## scheelite-type PbWO4 (I41/a)
revTPSS results
incompressibility: 71 GPa
expt.: bulk modulus 67 GPa

## Ba1 Ga4 Se7 (Pc, No. 7)
DFT-HSE06 results
cell volume per atom: 27.2 A^3/atom
expt.: volume 26.01 Å³/atom (93 K, diffraction)

## δ-VN
rev-vdW-DF2 results
incompressibility: 329 GPa
expt.: VN (B1, Fm-3m): bulk modulus 268 GPa (film on MgO substrate)

## B2 HfRu (Pm$\bar{3}$m, No. 221)
PBE0 results
magnetic moment per atom: 0.00 μB per atom

## BaFe12O19 (P63/mmc), on the r2SCAN+U structure
CAM-B3LYP results
theoretical band-gap energy: 5.74 eV

## B6 K1 (Pm$\bar{3}$m, No. 221)
B3LYP results
enthalpy of formation: -0.08 eV atom⁻¹

## cubic BAs (F-43m)
HSE06+D3 results
remark: of the electrons alone, at long wavelengths
refr. index: 2.97
n$_{max}$ − n$_{min}$: 0.000
expt.: refractive index 3.29 (at 657 nm, Fabry-Perot interference)

## Ca1 O3 Pt1 (Cmcm, No. 63)
SCAN results
elastic stiffness c33: 343 GPa
elastic stiffness c44: 73.6 GPa
elastic stiffness c66: 101 GPa

## Co2 Na7 O6 (C2/c, No. 15)
rVV10 results
a: 14.688 angstrom
unit-cell edge length b: 5.742 angstrom
c-axis lattice parameter: 10.588 angstrom
β: 105.48 °

## YBCO (Ba2YCu3O7)
r2SCAN+rVV10 results
remark: in its own antiferromagnetic order
magnetic moment per atom: 0.00 μB per atom

## K1 O6 Te2 Y1 (Pnma, No. 62), r²SCAN-relaxed geometry
B3LYP results
theoretical band-gap energy: 4.66 eV

## Ti$_2$CS MAX phase
MS2 results
cell volume per atom: 12.4 A^3/atom
expt.: volume 12.49 Å³/atom (diffraction)